Calculated properties

At the DFT (LDA) level, monoclinic PtPdNi2Si4 [Pm, monoclinic] shows an average volume per atom of 13.1 Å³/atom.
According to PET-MAD-S 1.6 (machine-learned potential), monoclinic Ge5Si7 [Cm, monoclinic] has an average volume per atom of 21.2 Å³/atom.
At the HSE06+D3(BJ) level, cubic TaSTe [F-43m, cubic] shows a theoretical VBM–CBM gap of 0.00 eV.
At the PBE+D3(BJ) level, trigonal TaWS3Se [P3m1, trigonal] shows a unit cell dimension a of 3.259 Å, a c-axis length of 12.18 Å, a mass per unit volume of 8.003 g/cc and a ⟨dNN⟩ of 2.458 Å.
At the DFT-PBE level, tetragonal Pb2RuNbO6 [I4/m, tetragonal] shows a net magnetic moment μ of 0.10 μB/atom.
At the DFT-PBE level, ZnGeN2 [R3m] shows a shear modulus (VRH average) of 74.13 GPa, a Young's modulus (Voigt–Reuss–Hill average) of 189.9 GPa, a stiffness matrix element C11 of 259.8 GPa, a stiffness matrix element C12 of 106.8 GPa, a stiffness matrix element C13 of 69.62 GPa and a stiffness matrix element C33 of 289.9 GPa.
At the mBJ level, Ru2GeSi [P21] shows a theoretical minimum vertical band gap of 0.300 eV. When RuSi0.5Ge0.5 (alloy, P213) is measured, the band gap is 0.2 eV (electrical transport).
At the DFT-r2SCAN level, orthorhombic TiV2W3N6 [Imm2, orthorhombic] (+1.5% uniaxial strain along [001]) shows a unit cell dimension a of 5.501 Å, a cell length b of 8.471 Å, a c-axis length of 4.970 Å, a mass per unit volume of 11.26 g/cc, a ⟨dNN⟩ of 2.128 Å and a shortest W nearest-neighbour distance of 2.122 Å.
At the DFT-PBE level, monoclinic CrMnSi2 [P21, monoclinic] (+1% uniaxial strain along [010]) shows a net magnetic moment μ of 0.53 μB/atom.
According to DFT-PBEsol, NbNiSi [P4222] has a density of electronic states g(E) within roughly 0.4 eV on either side of the Fermi level of 0.854 states/eV per atom.
According to HSE06@PBE, rhombohedral InSbSe2Te [R3m, rhombohedral] has a theoretical VBM–CBM gap of 0.49 eV.
According to DFT-r2SCAN, orthorhombic HfZrTi2Ge4Si4 [C222, orthorhombic] (-0.75% uniaxial strain along [010]) has a maximum distance from Ti to its first-shell neighbors of 2.961 Å and an average strain perpendicular to the loading direction of 0.159 %.